DFT results

With optB86b-vdW, we obtain for Mo_Ti in Ti2CN (R-3m) (1/14 substitution) a mean density of states in a window of roughly ±0.4 eV centred on EF of 0.315 states/eV per atom.
Calculations on BaFeCoAs2 (I-4m2) with PBEsol (remark: doubtful: the average over energy may be far from the value at the Fermi level itself, and can even change the other way) yield a mean density of states in a window of roughly ±0.4 eV centred on EF of 0.690 states/eV per atom.
Calculations on NbNBr (P3m1) with PBE+D3(BJ) yield a mean density of states in a window of roughly ±0.4 eV centred on EF of 0.476 states/eV per atom.
With MACE-MPA-0 (machine-learned potential), we obtain for neutral Cu_i in ordered Ge1.5Si1.5N4 (C2) (28-atom host supercell, chemical potentials taken from the elemental phases) a ΔEf of 4.7 eV.
With optB88-vdW, we obtain for ordered Bi2Te0.5Se0.5 (P-3m1) a mean density of states in a window of roughly ±0.4 eV centred on EF of 0.456 states/eV per atom.
With PBE, we obtain for a neutral H vacancy (site 2 of 2) in CuH2AsO4 (Pna21) (32-atom cell) a cell spin magnetic moment of 1 μ_B and a maximum atom-resolved spin moment of 0.226 μ_B.
With PBE, we obtain for Cu substituting for Co in CoNiSi4 (Pmmn) (1 in 4) a mean density of states in a window of roughly ±0.4 eV centred on EF of 0.198 states/eV per atom.
With PET-OMat-S (machine-learned potential), we obtain for the (11-20) surface of CuAgBr2 (R3m) (8.1 Å film) a surface energy per unit area of 0.0 J/m^2.
In the lab, Zn (P63/mmc) shows a mean surface energy of 0.83 J/m² (at melting point). Calculations on a (10-10)-oriented surface of hexagonal close-packed zinc (film 11.5 angstroms in thickness) with PBEsol (remark: doubtful: it includes the strain energy of another functional's geometry) yield a surface energy per unit area of 0.9 J/m^2.
Calculations on Sc2In2Al3GaN8 (C2/m) with PBEsol yield an energy relative to the composition-weighted average of ScInAl2N4 and ScInGa2N4 in their Imma forms of 1.716 meV/atom.
Calculations on a (11-20)-oriented surface of Ga2NP (P3m1) (film 5.3 angstroms in thickness) with WC (remark: doubtful: it includes the strain energy of another functional's geometry) yield a surface energy per unit area of 0.7 J/m^2.
Calculations on Al6As4SbP (C222) with r2SCAN yield a hole effective mass (harmonic mean over directions) of 0.290 m0, a highest Γ-point phonon frequency of the simulation cell of 418.1 cm⁻¹ and an energy relative to the composition-weighted average of Al3As2Sb and Al3As2P in their I-4m2 forms of 4.928 meV/atom.
With r2SCAN+rVV10, we obtain for NaLiTaNbO6 (R3) (remark: doubtful: it includes the strain energy of another functional's geometry) an energy relative to the composition-weighted average of NaLiNb2O6 and NaLiTa2O6 in their R3 forms of 0.568 meV/atom.
With PBEsol, we obtain for neutral Cu_i in CaZnF4 (C2/c) (24-atom supercell) (remark: doubtful: it relaxed to a cell whose proportions differ from the given one's by over 8%) a cell spin magnetic moment of 0.625 μ_B and a maximum atom-resolved spin moment of 0.066 μ_B.
With PBEsol, we obtain for MnFeCo (Fmm2) a lattice constant a of 2.731 angstrom, a unit-cell edge length b of 3.952 angstrom, a lattice parameter c of 11.93 angstrom, a ρ of 8.755 g cm⁻³, an average nearest-neighbor distance ⟨dNN⟩ of 2.402 angstrom and a separation of the closest pair of atoms of 2.402 angstrom.
When MnPS3 (C2/m) is measured, the ordered moment is 4.43 μB (for Mn, by neutron diffraction). Calculations on manganese phosphorus trisulfide (C2/m) with optB88-vdW (remark: not the ground state) yield a maximum atom-resolved spin moment of 4.427 μ_B.
Calculations on B2Te5 (I4/m) with PBE+D3(BJ) (remark: doubtful: it includes the strain energy of another functional's geometry) yield a formation enthalpy of 0.2 eV atom⁻¹.
Calculations on Ni8CO (P4/mmm) with r2SCAN yield a maximum atom-resolved spin moment of 0.811 μ_B.
Experiment gives bulk ZnS (sphalerite, F-43m) a band gap of 3.6 eV. Calculations on a (110)-oriented surface of cubic zinc sulfide (film 7.6 angstroms in thickness) with HSE06 yield a calculated smallest valence-to-conduction band gap at the same k-point of 3.721 eV.
With PET-OMAD-S (machine-learned potential), we obtain for a neutral As vacancy in CuAu-I ordered InGaAs2 (P-4m2) (under +1.5% of biaxial strain in the (001) plane, 32-atom cell, from the pure elements) a ΔEf of 2.4 eV.
With PBE, we obtain for a (10-10)-oriented surface of Ga5AlN6 (P31m) (film 9.6 angstroms in thickness) a surface energy per unit area of 1.7 J/m^2.
With PBE, we obtain for a (010)-oriented surface of ordered Hf0.5Ti0.5Si2 (Amm2) (film 3.6 angstroms in thickness) (remark: doubtful: it includes the strain energy of another functional's geometry) a surface energy per unit area of 2.0 J/m^2.
Calculations on La3ZnO4 (P-43m) with MACE-MPA-0 (machine-learned potential) (remark: doubtful: the cell and its end members may not have kept one structure) yield an energy relative to the composition-weighted average of ZnO and LaO in their F-43m forms of -100.2 meV/atom.
With PBE, we obtain for a (100)-oriented surface of CoCrSi2 (P21) (film 4.6 angstroms in thickness) an average nearest-neighbor distance ⟨dNN⟩ of 2.266 angstrom, a film thickness t from the outermost nuclear positions of 3.596 angstrom and a separation of the closest pair of atoms of 2.207 angstrom.
With MACE-MPA-0 (machine-learned potential), we obtain for neutral V_Sc in ordered Sc0.5Al0.5N (R-3m) (28-atom host supercell, chemical potentials taken from the elemental phases) a ΔEf of 6.7 eV.
With PBEsol, we obtain for neutral V_Ti (next to 4 Ge and 6 Si) in TiGeSi (F222) (36-atom supercell) a mean density of states in a window of roughly ±0.4 eV centred on EF of 0.432 states/eV per atom.
Calculations on Ga substituting for Cd in wurtzite CdS (P63mc) (1 in 18) with r2SCAN yield a ΔE_sub of 1.1 eV.
With PBE+D4, we obtain for neutral As_i in WZ aluminum arsenide (36-atom supercell) (remark: doubtful) a cell spin magnetic moment of 0.499 μ_B and a maximum atom-resolved spin moment of 0.147 μ_B.
With PBE, we obtain for a (010)-oriented surface of TiMo (Cmmm) (film 14.0 angstroms in thickness) a mean density of states in a window of roughly ±0.2 eV centred on EF of 1.242 states/eV per atom.
Calculations on a (001)-oriented surface of Na2CdSnS4 (I-42m) (film 16.4 angstroms in thickness) with PBE+D3(BJ) (remark: doubtful: it includes the strain energy of another functional's geometry) yield a surface energy per unit area of 0.9 J/m^2.
Calculations on the (110) surface of AuLiGa (F-43m) (14.9 Å film) with RPBE+D3 yield a mean density of states in a window of roughly ±0.2 eV centred on EF of 0.425 states/eV per atom.
Calculations on a (10-11)-oriented surface of Li2HfN2 (P-3m1) (film 10.0 angstroms in thickness) with PW91 yield a surface energy per unit area of 2.3 J/m^2.